Computed values

YScPt6 (P4/mmm)
functional: r2SCAN meta-GGA
reflectance at 450 nm: 64 %
reflectance at 550 nm: 61 %
reflectance at 633 nm: 53 %
reflectance at 650 nm: 52 %

NaTlPu2Cl8 (P2/m)
functional: r2SCAN+U
mean Na Bader volume: 10.0 Å3
mean Tl Bader volume: 32.0 Å3
mean Pu Bader volume: 21.1 Å3
mean Cl Bader volume: 35.8 Å3

Y4C2BiSb (P-6m2)
functional: r2SCAN meta-GGA
400–700 nm absorption cross section per volume of a sphere in water in the small-particle limit: 24 μm²/μm³
700–1350 nm absorption cross section per volume of a sphere in water in the small-particle limit: 6.0 μm²/μm³

AuV2Te6 (C2/m)
functional: r2SCAN+rVV10
theoretical bandgap energy: 0.00 eV

ZrPd2Bi (P4/mmm)
functional: r2SCAN meta-GGA
ε2^inter(3 eV): 20
ε2^inter(5 eV): 10

Hf2CoSb (P2_1/m)
functional: r2SCAN meta-GGA
Drude plasma energy ħΩ_p: 2.44 eV
Fermi-surface rms average of vF: 2.96 ×10⁵ m/s
ρ0 × λ: 26.0 ×10⁻¹⁶ Ω m²
min. plasma freq.: 2.10 eV
maximum plasma frequency: 2.61 eV
best-axis ρλ: 22.9 ×10⁻¹⁶ Ω m²

ZnPtTeO6 (P4_2nm)
functional: r2SCAN + SOC
spin splitting of the valence band: 100 meV
CB spin splitting: 0.00 meV
SOC-induced spin-splitting parameter α (conduction band): 0.09 eV Å

Ni8Pt6Zn (P-1)
functional: r2SCAN meta-GGA
Ni 3d partial density of states at the Fermi level per eV per Ni atom: 1.09
Pt 5d partial density of states at the Fermi level per eV per Pt atom: 0.55
Zn 3d partial density of states at the Fermi level per eV per Zn atom: 0.012

half-Heusler HoNiSb
functional: r2SCAN meta-GGA
bulk modulus K: 102 GPa

La2CoAuN (P4/mmm)
functional: r2SCAN meta-GGA
Drude plasma energy ħΩ_p: 3.38 eV
Fermi-surface rms average of vF: 4.07 ×10⁵ m/s
ρ0 × λ: 18.8 ×10⁻¹⁶ Ω m²
min. plasma freq.: 3.08 eV
maximum plasma frequency: 3.90 eV
best-axis ρλ: 13.9 ×10⁻¹⁶ Ω m²

C11H15N5O2 (P-1)
functional: r2SCAN+rVV10
mean C Bader volume: 7.4 Å3
mean H Bader volume: 5.5 Å3
mean O Bader volume: 17.7 Å3
mean N Bader volume: 14.8 Å3

PbReO4F (C2/m)
functional: r2SCAN+rVV10
Re–O nearest-neighbor distance: 1.71 angstrom
Pb–F nearest-neighbor distance: 2.26 angstrom

Gd2W3O12 (Pbcn)
functional: r2SCAN meta-GGA
mean Gd Bader volume: 15.2 Å3
mean W Bader volume: 12.2 Å3
mean O Bader volume: 19.9 Å3

ZrPd9Sn2 (P4/mmm)
functional: r2SCAN meta-GGA
density of states at the Fermi level: 0.21 per eV per atom

BaAg2SiTe3Se (Cm)
functional: r2SCAN+rVV10
zz component of the Si electric-field-gradient tensor in its principal axis system: 0.82 ×10²¹ V/m²
EFG asymmetry parameter η at the Si site: 0.92
zz component of the Se electric-field-gradient tensor in its principal axis system: 24.5 ×10²¹ V/m²
EFG asymmetry parameter η at the Se site: 0.63

KV4O8 (C2/m)
functional: r2SCAN+U
band gap pressure coefficient: -6.5 meV/GPa
theoretical band-gap deformation potential dE_g/d ln V: 0.93 eV
theoretical direct band gap deformation potential ∂Eg,dir/∂ln V: 1.42 eV
volume scaling exponent of the magnetic moment: 0.32
modulus of hydrostatic compression: 144 GPa

Sc3ZrPt4 (I4/mmm)
functional: r2SCAN meta-GGA
Bader partial charge averaged over Sc sites: 1.68 e
Bader partial charge averaged over Zr sites: 1.80 e
Bader partial charge averaged over Pt sites: -1.71 e

Ta3NbRu2 (Cmmm)
functional: r2SCAN meta-GGA
second-order elastic constant C44: 92.3 GPa
second-order elastic constant C55: 94.2 GPa
second-order elastic constant C66: 150 GPa

C18H10Br2N2O4 (P2_1/c)
functional: r2SCAN+rVV10
V/N: 11.2 Å³/atom
expt.: volume 11.87 Å³/atom (293 K, diffraction)

BaGa2Sn3 (P6/mmm)
functional: r2SCAN meta-GGA
Ba 5d partial density of states at the Fermi level per eV per Ba atom: 0.37
Ga 4s partial density of states at the Fermi level per eV per Ga atom: 0.13
Ga 4p partial density of states at the Fermi level per eV per Ga atom: 0.29
Sn 5s partial density of states at the Fermi level per eV per Sn atom: 0.076
Sn 5p partial density of states at the Fermi level per eV per Sn atom: 0.34

LaAgAs (P6_3/mmc)
functional: r2SCAN meta-GGA
second-order elastic constant C11: 152 GPa
second-order elastic constant C12: 65.3 GPa
second-order elastic constant C13: 54.7 GPa
second-order elastic constant C33: 91.2 GPa
second-order elastic constant C44: 41.1 GPa

Ag2V2O7 (C2/m)
functional: r2SCAN shifted to the HSE06 gap
n (λ = 589 nm, E at 34° to a): 2.49
refractive index at 589 nm for light polarized along b: 1.59
refractive index at 589 nm at 27° to the c axis: 2.04

Mg2Ag4Sn (Immm)
functional: r2SCAN meta-GGA
zz component of the Mg electric-field-gradient tensor in its principal axis system: 0.36 ×10²¹ V/m²
EFG asymmetry parameter η at the Mg site: 0.67
magnitude of e²qQ/h at the Mg site: 1.75 MHz
highest Mg NQR frequency: 0.488 MHz
zz component of the Sn electric-field-gradient tensor in its principal axis system: 17.0 ×10²¹ V/m²
EFG asymmetry parameter η at the Sn site: 0.51

Mg8RuAg2 (C2/m)
functional: r2SCAN meta-GGA
ΔEf: -0.07 eV atom⁻¹